Al1 As3 Ga1 In4 Sb3 (No. 8); PET-MAD-S 1.6 (machine-learned potential); cell volume per atom: 30 A^3/atom
Nb (No. 229), H_i⁰, 32-atom supercell, referenced to the pure elements; DFT-PBEsol; ΔE_f: -0.6 eV
Y2ScInN4 (I4/mmm), neutral In vacancy, 32-atom cell; DFT-PBE (remark: doubtful); computed largest eigenvalue gap in the neighborhood of the Fermi level: 0.357 eV
zinc-blende BP, (110)-oriented surface, 20.9 Å thick layer; r2SCAN+rVV10; E_vac − E_CBM: 5.1 eV
Al1 Cu1 In1 Mn1 (No. 99); SevenNet-0 (machine-learned potential); Hill shear modulus: 17.75 GPa; Young's modulus E in the Hill approximation: 49.88 GPa; elastic constant C11: 115.8 GPa; elastic constant C12: 72.46 GPa; elastic constant C13: 76.90 GPa; elastic constant C33: 102.4 GPa
alpha-NaH2N; DFT-PBEsol; cell volume per atom: 11 A^3/atom; vs measured: volume = 11.79 Å³/atom (diffraction)
GaAlN2 (R3m), (11-20) surface, 9.4 Å film; PBE0@PBE; E_vac − E_CBM: 3.0 eV
Ruddlesden-Popper Ba2SnO4 (I4/mmm); rigid-ion Morse (force field); cell volume per atom: 16 A^3/atom; vs measured: volume = 16.17 Å³/atom (diffraction)
HfTi2V2N5 (Immm), (001) surface, 7.5 Å film; DFT-PBEsol; surface energy: 2.9 J/m^2
Co1 Ni1 Si4 (No. 123), (101)-oriented surface, 9.3 Å thick layer; DFT-PBE; work function φ: 5.0 eV
α-quartz SiO2 (P3221), (0001) surface, 5.5 Å film; HSE06@PBE; E_vac − E_CBM: 4.2 eV; vs measured: SiO2 (amorphous): electron affinity = 0.9 eV (298 K)
Se1 V1, (11-20)-oriented film, around 7 angstroms thick, outermost selenium swapped out for sulfur; DFT-PBE; magnetization M: 1.1 μ_B/atom
cattierite (CoS2), P_S, sublattice concentration 1/16; DFT-PBEsol; substitutional energy: -0.5 eV
B1 In1 P2 (No. 160); DFT-r2SCAN (remark: doubtful: the gap is so narrow that the bands may be crossed or inverted); computed lowest direct band-gap energy E_dir: 0.488 eV
C5 Si4 Sn1 (No. 82), N_C (next to 4 Si), sublattice concentration 1/20; DFT-PBE; computed largest eigenvalue gap in the neighborhood of the Fermi level: 1.633 eV; computed HOMO-LUMO energy gap ΔE_HL: 0.000 eV
As4 Ga3 In2 Sb1 (No. 8); PET-OMat-S (machine-learned potential) (remark: without LO-TO splitting); highest Γ-point phonon frequency: 238 cm-1
As1 Ga1 In1 N1 (No. 156), (11-20)-oriented surface, 3.5 Å thick layer; DFT (LDA); computed band gap: 1.2 eV
CuPt-ordered GaAlAs2 (R3m), (11-20) surface, 6.0 Å film; DFT-PBE; ionization energy: 5.1 eV
Co6 Ge6 Nb1 (No. 191), (10-11)-oriented surface, 11.2 Å thick layer; DFT-PBE; average DOS within approximately ±0.2 eV of the Fermi level: 0.719 states/eV per atom
C2 Mo1 Ti1 (No. 166), Ti_Mo⁰, supercell of 28 atoms; RPBE; average DOS within approximately ±0.4 eV of the Fermi level: 0.358 states/eV per atom
N8 Si3 Sn3 (No. 6), Xe_i⁰, 28-atom supercell, referenced to the pure elements; PET-OMat-S (machine-learned potential); ΔE_f: 3.9 eV
Ag1 Ga1 Te2 (No. 122); PET-OMat-S (machine-learned potential); cell volume per atom: 32 A^3/atom; vs measured: volume = 29.51 Å³/atom (diffraction)
Hg1 In1 (No. 166), (11-20)-oriented surface, 7.4 Å thick layer; DFT-PBE; average nearest-neighbour interatomic distance: 3.083 Å; geometric slab thickness excluding atomic radii: 5.762 Å; shortest interatomic distance d_min: 3.069 Å
PbTiCl6 (R3); HSE03; computed band gap: 2.9 eV